{"compound": "BiLiCl2Br2", "space_group": "No. 65", "system": "2D sheet, 2-layer slab", "method": "PBE+D3(BJ)", "ionization potential (IP) [eV]": 6.79}
{"compound": "(010)-oriented Sr3As4 surface", "space_group": "No. 43", "system": "t_film = 8.9 Å", "method": "PBE+D3(BJ)", "ionization potential (IP) [eV]": 3.28}
{"compound": "(100)-oriented SnGeO4 surface", "space_group": "No. 31", "system": "t_film = 4.6 Å", "method": "HSE06@PBE", "ionization potential (IP) [eV]": 8.16}
{"compound": "(110)-oriented alpha-copper indium diselenide surface", "system": "t_film = 8.2 Å", "method": "DFT (LDA)", "ionization potential (IP) [eV]": 5.22, "observed": "CuInSe2 (I-42d): ionisation energy 5.65 eV (single crystal, (011) face, photoelectron spectroscopy)"}
{"compound": "argutite (germanium dioxide)", "system": "(100) face, t_film = 8.8 Å", "method": "HSE06@PBE", "ionization potential (IP) [eV]": 9.87}
{"compound": "(11-20)-oriented wurtzite indium nitride surface", "system": "t_film = 5.4 Å", "method": "DFT-r2SCAN", "ionization potential (IP) [eV]": 5.32}
{"compound": "1T-tin diselenide", "space_group": "No. 164", "system": "2D sheet, 4-layer slab", "method": "HSE06@PBE", "ionization potential (IP) [eV]": 6.30}
{"compound": "(11-20)-oriented ZnMgO2 surface", "space_group": "No. 156", "system": "t_film = 4.9 Å", "method": "HSE06@PBE", "ionization potential (IP) [eV]": 7.02}
{"compound": "silica", "system": "thin (001)-oriented layer, thickness t ≈ 9 Å", "method": "HSE06@PBE", "ionization potential (IP) [eV]": 9.27}
{"compound": "(11-20)-oriented HgCdSSe surface", "space_group": "No. 156", "system": "t_film = 4.3 Å", "method": "DFT-PBE", "ionization potential (IP) [eV]": 5.81}
{"compound": "germanium selenide", "system": "2D sheet, with -1% equibiaxial strain applied in the sheet plane", "method": "DFT-PBE", "remark": "doubtful", "ionization potential (IP) [eV]": 5.59}
{"compound": "TiSnPtSe6", "space_group": "Cm", "system": "sheet, 3 layers", "method": "DFT-r2SCAN", "ionization potential (IP) [eV]": 5.67}
{"compound": "CdI2", "system": "Tl substituting for Cd in a sheet, 1 in 12", "method": "DFT-HSE06", "ionization potential (IP) [eV]": 6.37}
{"compound": "YScInN3", "system": "(110) film, about 10 Å thick, with Ga for the outermost Y", "method": "DFT-PBE", "ionization potential (IP) [eV]": 4.57}
{"compound": "CuPt-ordered In2PAs", "space_group": "R3m", "system": "(11-20) surface, 8.5 Å film", "method": "DFT-r2SCAN", "ionization potential (IP) [eV]": 5.30}
{"compound": "(001)-oriented gallium dichloride surface", "space_group": "No. 52", "system": "t_film = 4.7 Å", "method": "DFT-PBEsol", "ionization potential (IP) [eV]": 6.90}